Computed values

* Mn2Pd3 [I4/mmm]: r2SCAN meta-GGA calculated density 9.63 g cm⁻³, ΔE vs. competing phases 18 meV per atom, cohesive energy (E_coh) 4.23 eV per atom, density of states at the Fermi energy 0.28 per eV per atom
* Ba₃CrN₃ [P6₃/m], j: 1.0, double counting: following, bands: r2scan, kelvin: 600: r2SCAN+DMFT at 600 K with J = 1 eV, paramagnetic Eg (DMFT, paramagnetic) 0.0 eV, mass enhancement m*/m from DFT+DMFT 1.02, γ per formula unit (DMFT) 3.6 mJ/(mol K²), largest dynamically screened local magnetic moment along a single axis in the paramagnetic phase (DMFT) 0.00 μB, largest equal-time local moment along one axis in DMFT 1.679 μB
* Cr(BF₄)F [C2/c]: r2SCAN+U K0 13 GPa
* LiAg₄F₅ [P3m1]: r2SCAN meta-GGA volume per atom 13.5 Å3/atom
* antiperovskite Ce₃AlN [Pm3̄m]: r2SCAN meta-GGA shear modulus of elasticity 47 GPa, elastic modulus 113 GPa
* Sc3Ni3Ga [Cmcm], (113) surface, no spin: r2SCAN meta-GGA surface energy 1.63 J m-2
* B1 scandium antimonide: r2SCAN, at 300 K with vibrations r2SCAN volume at 300 K including vibrational effects 25.72 Å3/atom [observed: volume = 25.14 Å³/atom (diffraction)]
* Ag2I3Br [P-1], (100) surface: r2SCAN+rVV10 surface energy 0.25 J m-2
* La₅Ag₃(110) surface [P4/mmm]: r2SCAN meta-GGA surface energy 0.81 J m-2
* Sb₂SiTe₄ [R3̄m]: r2SCAN+D4 shear modulus of elasticity 23 GPa, elastic modulus 56 GPa
* Bi₇Ta₃O₁₈ [P1]: evGW0 from r2SCAN Eg^dir (evGW₀) 4.28 eV
* CdAsP [I2₁2₁2₁]: HSE06 hybrid DFT calculated lowest direct bandgap 1.76 eV, calculated E_gap with SO coupling 1.16 eV, calculated density 5.05 g cm⁻³, ΔE vs. competing phases 37 meV per atom
* Au₃PSe₄ [P3̄m1]: r2SCAN meta-GGA (remark: the crystal is unstable) exothermicity of the O₂ uptake reaction 6.90 eV per molecule
* Fe4Ni [Fmmm], (010) surface: r2SCAN meta-GGA surface energy 2.40 J m-2
* AlSbO₄ (aluminum antimonate) [Cmmm]: derived from diffusion Monte Carlo on cohesion (with LDA's fixed nodes) and from the RPA on formation and cohesion (on r2SCAN's orbitals) RPA underestimation of the cohesive energy 0.29 eV per atom
* V₃CP [Cmcm]: r2SCAN meta-GGA K0 238 GPa